Simulation summary

According to GGA-PBE, Sn4AgRb3 (Pmmn, #59) has a calculated band gap E_g of 0.59 eV. According to r²SCAN, AuRbBr2 (I4/mcm, #140) has a calculated band gap E_g of 3.24 eV. At the r²SCAN level, Sn2AuRhTh2 (P6_3mc, #186) shows a calculated band gap E_g of 0.00 eV. At the HSE06 level, ZnLu2P2S (R3m, #160) shows a calculated band gap E_g of 0.69 eV. According to DD-r2SCANH with spin-orbit coupling, SrTa2O6 (Pbam) has a calculated band gap E_g of 5.58 eV. In experiments on SrTa2O6 (orthorhombic, Pnma), the band gap is 4.4 eV. At the HSE06 level, Cu2Sr3O4 (Amm2, #38) shows a calculated band gap E_g of 3.04 eV. At the r²SCAN level, calcium metavanadate (C2/m, #12) shows a calculated band gap E_g of 2.96 eV. At the HSE06 level, TaCu2KSe4 (Ama2, #40) shows a calculated band gap E_g of 2.61 eV. At the HSE06 level, ThSO4F2 (C2/c, #15) shows a calculated band gap E_g of 7.42 eV. At the r2SCAN+rVV10 level, Rb3TaTe4 (Cmcm) (no spin) shows a calculated band gap E_g of 1.68 eV. At the HSE06 level, ScCuS2 (P3m1, #156) shows a calculated band gap E_g of 1.89 eV. Experiment gives ScCuS2 (P3m1) a band gap of 2.05 eV (powder, diffuse reflection spectroscopy). At the HSE06 level, WPbBa2O6 (R-3, #148) shows a calculated band gap E_g of 3.07 eV. At the HSE06 level, Cs2GeI6 (Fm-3m) shows a calculated band gap E_g of 0.60 eV. At the HSE06 level, HgP2 (P-3m1) shows a calculated band gap E_g of 0.17 eV. At the r²SCAN level, CrS (Cmcm) shows a calculated band gap E_g of 0.00 eV. According to HSE06, SrMg2CrN4 (I-42m) has a calculated band gap E_g of 2.16 eV. At the r2SCAN+U level, BaCo2O4 (Ima2) shows a calculated band gap E_g of 1.53 eV. According to r2SCAN+rVV10, Ta3Hf2C3F (P-3m1, #164) has a calculated band gap E_g of 0.00 eV. At the rev-vdW-DF2 level, α-titanium nitride bromide (Pmmn, #59) shows a calculated band gap E_g of 0.58 eV. According to r2SCAN+rVV10, BaCsBr3 (Pnma, #62) has a calculated band gap E_g of 4.78 eV. According to HSE06, MgAu2Cl4 (C2/m) has a calculated band gap E_g of 3.08 eV. At the r²SCAN level, Gd3GaO6 (Cmc21) shows a calculated band gap E_g of 4.15 eV. At the DD-r2SCANH with spin-orbit coupling level, YScO6H6 (R-3, #148) shows a calculated band gap E_g of 8.83 eV. At the HSE06 level, AgK2CsO2 (I4/mmm, #139) shows a calculated band gap E_g of 2.76 eV.